First-principles data

Experimentally, In2S3 (beta, I41/amd) has a highest zone-centre phonon of 368 cm⁻¹ (300 K, Raman). With PET-OMAD-S (machine-learned potential), we obtain for ε-indium(III) sulfide (remark: without LO-TO splitting) a top zone-centre optical mode of 334 cm^-1. Calculations on cubic CoInSb [F-43m] with MACE-MPA-0 (machine-learned potential) (remark: without LO-TO splitting) yield a top zone-centre optical mode of 159 cm^-1. With GGA-PBEsol, we obtain for tetragonal CoPdCu<sub>2</sub>N [P4/mmm] (-1.5% biaxial strain in the (001) plane) (remark: without LO-TO splitting) a top zone-centre optical mode of 631 cm^-1. With GGA-PBEsol, we obtain for karelianite (vanadium(III) oxide) (-3% biaxial strain in the (10-10) plane, other dimensions held) (remark: without LO-TO splitting) a top zone-centre optical mode of 710 cm^-1. With MACE-MPA-0 (machine-learned potential), we obtain for rhombohedral NaKSe [R-3m] (remark: without LO-TO splitting) a top zone-centre optical mode of 184 cm^-1. As measured, unstrained MgO (rocksalt, Fm-3m) has a highest zone-centre phonon of 396 cm⁻¹ (single crystal, 300 K, infrared spectroscopic ellipsometry). With r2SCAN meta-GGA, we obtain for tetragonal magnesium oxide (MgO) [P4<sub>2</sub>/mnm] (-1.5% uniaxial strain along [110]) (remark: doubtful: differences from other cells or methods may come from unequal k-meshes, smearings or other settings; without LO-TO splitting) a top zone-centre optical mode of 632 cm^-1. Calculations on orthorhombic BeHg<sub>3</sub>S<sub>2</sub>Se<sub>2</sub> [Fmm2] (+2% biaxial strain in the (001) plane, other dimensions held) with r2SCAN meta-GGA (remark: without LO-TO splitting) yield a top zone-centre optical mode of 499 cm^-1. Calculations on YAsTe [P4/nmm] (on the lattice of ScAsTe) with MACE-MPA-0 (machine-learned potential) (remark: without LO-TO splitting) yield a top zone-centre optical mode of 221 cm^-1.